## Ba2Hg (space group I4/mmm)
DFT-r2SCAN results
volume: 45.7 Å³ per atom
expt.: volume 44.66 Å³/atom (diffraction)

## ScCoP (space group Pnma)
DFT-r2SCAN results
volume: 13.7 Å³ per atom

## Ti2VB4C (space group P3m1)
DFT-r2SCAN results
volume: 8.8 Å³ per atom

## SrPt4Si4 (space group P42/nmc)
DFT-r2SCAN results
volume: 17.0 Å³ per atom

## Zr6TiMo9Si2 (space group P-3m1)
DFT-PBE results
volume: 17.8 Å³ per atom

## Cs2FeO(PO4) (space group C2221)
r²SCAN+U results
volume: 20.3 Å³ per atom

## Li5Mn2SbP2 (space group I4/mmm)
r²SCAN+rVV10 results
volume: 16.5 Å³ per atom

## K2LiCoCl6 (space group Fm-3m)
r²SCAN+rVV10 results
volume: 21.7 Å³ per atom

## KMnPdF5 (space group Amm2)
r²SCAN+U results
volume: 14.6 Å³ per atom

## BaSc2OF6 (space group Amm2)
DFT-r2SCAN results
volume: 14.0 Å³ per atom

## ScNiIr2B (space group P4/mbm)
DFT-r2SCAN results
volume: 12.6 Å³ per atom

## Cs2NaTiBr6 (space group Fm-3m)
r²SCAN+rVV10 results
volume: 32.2 Å³ per atom